{"compound": "zinc-blende aluminum monophosphide", "system": "in the unit cell of GaP", "experiment": "unstrained AlP (F-43m): band gap = 2.45 eV (300 K, indirect absorption edge)", "method": "GW (G₀W₀@PBE)", "calculated electronic band gap [eV]": 2.38}
{"compound": "NbTaCSi", "space_group": "R3m, no. 160", "method": "rSCAN", "calculated electronic band gap [eV]": 0.00}